Compound & Symmetry & System & Method & Result & observed \\
\hline
NbNi3P3 & P21/m & - & r2SCAN+rVV10 & density 6.62 g/cm³; decomposition energy (negative if stable) 189 meV atom⁻¹; cohesive energy 5.11 eV/atom; Fermi-level density of states 0.28 per eV per atom & - \\
Cu3GeO4 & C2/m & - & HSE06 & calculated E$_{g}$^dir 2.76 eV; density 6.02 g/cm³; decomposition energy (negative if stable) 5 meV atom⁻¹ & - \\
CoNi3Be4 & R3 & - & r2SCAN & shear modulus G 47 GPa; Young's modulus of elasticity 129 GPa & - \\
cubic OsTe$_{2}$ (osmium ditelluride) & Pa$\bar{3}$ & compare: structure & PBEsol & V$_{PBEsol}$ 21.77 A^3/atom; E$_{form}$ at the PBEsol level -0.097 eV/atom & volume = 21.81 Å³/atom (diffraction) \\
Zr2SBr2 & P63/mmc & - & r2SCAN+D4 & density 5.59 g/cm³; decomposition energy (negative if stable) -11 meV atom⁻¹ & - \\
orthorhombic Ag$_{3}$VO$_{4}$ (silver orthovanadate) & P2$_{1}$2$_{1}$2$_{1}$ & - & r2SCAN & bulk elastic modulus 44 GPa & - \\
GeTeS & Pmmn & - & r2SCAN+rVV10 & net magnetization 0.00 Bohr magnetons per atom & - \\
MnSi2 & P4/mmm & - & r2SCAN & density 4.81 g/cm³; decomposition energy (negative if stable) 44 meV atom⁻¹; cohesive energy 4.38 eV/atom; Fermi-level density of states 0.35 per eV per atom & MnSi2 (phase not stated): density = 5.24 g/cm³ (286 K) \\
tetragonal Zn$_{3}$Fe$_{2}$Ga$_{4}$Te$_{12}$ & I$\bar{4}$2m & - & r2SCAN+rVV10 & atomic volume 29.6 A^3/atom & - \\
triclinic GaSnF$_{7}$ & P$\bar{1}$ & - & r2SCAN+U+rVV10 & ΔH$_{f}$ -2.75 eV/atom & - \\
Sc2GaN3 & Imm2 & - & r2SCAN & density 4.80 g/cm³; decomposition energy (negative if stable) 126 meV atom⁻¹; cohesive energy 5.76 eV/atom & - \\
rhombohedral HgTiO$_{3}$ (mercury titanate) & R$\bar{3}$ & - & r2SCAN+U & calculated E$_{g}$^dir 2.05 eV & - \\
monoclinic ordered Ba$_{0.5}$Sr$_{0.5}$HfN$_2$ & P2$_1$/m & - & r2SCAN & net magnetization 0.00 Bohr magnetons per atom & - \\
monoclinic BaTiAs$_{2}$ & C2/c & - & r2SCAN & atomic volume 29.7 A^3/atom & - \\
orthorhombic Ti$_{5}$Ge & Cmcm & - & r2SCAN & net magnetization 0.00 Bohr magnetons per atom & - \\
tetragonal Ti$_{4}$CrGa$_{3}$ & I4/mcm & - & r2SCAN & atomic volume 15.8 A^3/atom & - \\
orthorhombic Sr$_{3}$Cu$_{2}$O$_{4}$ & Cmcm & - & r2SCAN & ΔH$_{f}$ -2.17 eV/atom & - \\
monoclinic Ti$_{2}$BC & C2/m & (113) facet & r2SCAN & electron work function 4.03 eV & - \\
ZnB4Sb3 & P1 & - & r2SCAN+rVV10 & density 5.45 g/cm³; decomposition energy (negative if stable) 71 meV atom⁻¹; cohesive energy 4.36 eV/atom; Fermi-level density of states 0.09 per eV per atom & - \\
rhombohedral Ta$_{2}$W$_{3}$Mo$_{2}$ & R$\bar{3}$m & - & PBEsol+DMFT at 600 K with a fixed double counting & share of the density of states projected onto magnetic ions at the poorer gap edge in dynamical mean-field theory (0 if there is no gap or a wide band sets it) 0.00 % & - \\
orthorhombic Th$_{2}$Mn$_{2}$In & Cmmm & double counting: fixed, bands: r2scan, kelvin: 600 & r2SCAN+DMFT at 600 K with a fixed double counting, paramagnetic & DMFT gap in the paramagnetic phase 0.0 eV; largest PM-state long-lived site magnetic moment along one axis calculated with DMFT 2.62 μB; largest instantaneous local magnetic moment along one axis from DMFT 3.06 μB & - \\
orthorhombic MnFeCo & Cmcm & - & r2SCAN & density 7.68 g/cm³; decomposition energy (negative if stable) 128 meV atom⁻¹; cohesive energy 4.28 eV/atom; Fermi-level density of states 0.57 per eV per atom & - \\
ZrTi2Fe2Rh3Sn3 & P3m1 & - & r2SCAN & site magnetic moment (max.) 2.17 μB; magnetisation μ$_{0M}$ 0.00 T; Fermi-level spin polarization magnitude 0.00 %; E(lowest non-FM order) − E(FM) -16 meV per magnetic atom & - \\
cubic Be$_{3}$Zn$_{3}$P$_{4}$ & P$\bar{4}$3m & - & r2SCAN & ΔH$_{f}$ -0.07 eV/atom & - \\